1. Co₄Si₄Zr₃ in Immm, (001) plane strained biaxially by -0.8%: r²SCAN calculated band gap 0.00 eV
2. Se₂W in P6̄m2, under 8 GPa: GFN1-xTB (tight binding) volume 18.6 Å³ per atom [measured: Se2W (P63/mmc) at ambient pressure: volume = 20.26 Å³/atom (diffraction)]
3. Nb2RuPt3Si4 in P-4m2, at 15 GPa: LDA volume 14.1 Å³ per atom
4. Al₄CrFe₅ in P4/mmm, +1.5% axial strain in the [001] direction: MACE-MPA-0 (machine-learned potential) energy relative to the unstrained cell 1.002 meV/atom, uniaxial stress, positive in tension 1.743 GPa
5. Ru2Ni3Al3Si2 in Amm2, +2% biaxial strain in the (001) plane: r²SCAN lattice constant a 2.981 Å, lattice constant b 4.122 Å, lattice constant c 19.98 Å, density 6.972 g/cm³, mean distance to the nearest neighbour 2.447 Å, shortest distance from Al to its first shell of neighbours 2.484 Å
6. CuGaMg₄ in I422, under 4 GPa: WC density of states within about 0.2 eV of the Fermi level 0.355 states/eV per atom
7. Ge₃N₈Si₃ in C2, same cell size and shape as Sn₃Si₃N₈: HSE06 mean electron effective mass 0.26 electron masses
8. AgO₂Pt in P2/m: SevenNet-0 (machine-learned potential) volume 14.3 Å³ per atom